Computed values

According to DFT-PBE, orthorhombic CsPbCl3 (Pnma) has an enthalpy of formation of -1.56 eV per atom.

According to vdW-DF-cx, InGaBiBr (P63mc) has an enthalpy of formation of -0.28 eV per atom.

According to DFT-PBE, rhombohedral NaLiSb2F12 (R-3m) (remark: doubtful: it includes the strain energy of another functional's geometry) has an enthalpy of formation of -2.52 eV per atom.

According to DFT (r2SCAN), orthorhombic HfTiOs2As2 (Amm2) (remark: doubtful: it includes the strain energy of another functional's geometry) has an enthalpy of formation of -0.60 eV per atom.

According to DFT-PBEsol, InAlSe3 (R-3) has an enthalpy of formation of -0.64 eV per atom.

According to vdW-DF-cx, tetragonal Sc2V2CoCu (P4/mmm) (remark: doubtful: it includes the strain energy of another functional's geometry) has an enthalpy of formation of -0.01 eV per atom.

At the DFT-PBE level, monoclinic ordered InP0.875As0.125 (Cm) shows an enthalpy of formation of -0.23 eV per atom.

According to DFT (r2SCAN), monoclinic WZr3Si4 (Pm) (remark: doubtful: it includes the strain energy of another functional's geometry) has an enthalpy of formation of -0.66 eV per atom.

According to SCAN, hexagonal CuSn4As3 (P-6m2) (remark: doubtful: it includes the strain energy of another functional's geometry) has an enthalpy of formation of 0.23 eV per atom.

At the revPBE level, KNbO3 (Amm2) (started as Amm2) shows an enthalpy of formation of -2.45 eV per atom. As measured, KNbO3 (Amm2) has a formation enthalpy of -1336 kJ/mol, or -2.769 eV/atom (orthorhombic perovskite, powder, 298 K, oxide melt solution calorimetry with thermochemical cycle).

According to DFT (r2SCAN), tetragonal IrO2 (iridium oxide) (P42/mnm) has an enthalpy of formation of -0.95 eV per atom. As measured, it has a formation enthalpy of -241.5 kJ/mol (298 K).

According to PET-OMat-S (machine-learned potential), orthorhombic Cd3BeZnSeTe4 (C222) has an enthalpy of formation of -0.46 eV per atom.

At the MACE-MPA-0 (machine-learned potential) level, orthorhombic BC2O (P2221) (remark: doubtful: it relaxed to a cell whose proportions differ from the given one's by over 8%) shows an enthalpy of formation of 0.02 eV per atom.

At the SevenNet-l3i5 (machine-learned potential) level, Ba3MgSi8 (Cmmm) shows an enthalpy of formation of -0.20 eV per atom.

At the DFT (LDA) level, PtCu5 (P2/m) (remark: doubtful: it includes the strain energy of another functional's geometry) shows an enthalpy of formation of -0.02 eV per atom.

At the PET-MAD-S 1.6 (machine-learned potential) level, rhombohedral GeSb2Se2Te2 (R3m) shows an enthalpy of formation of 0.03 eV per atom.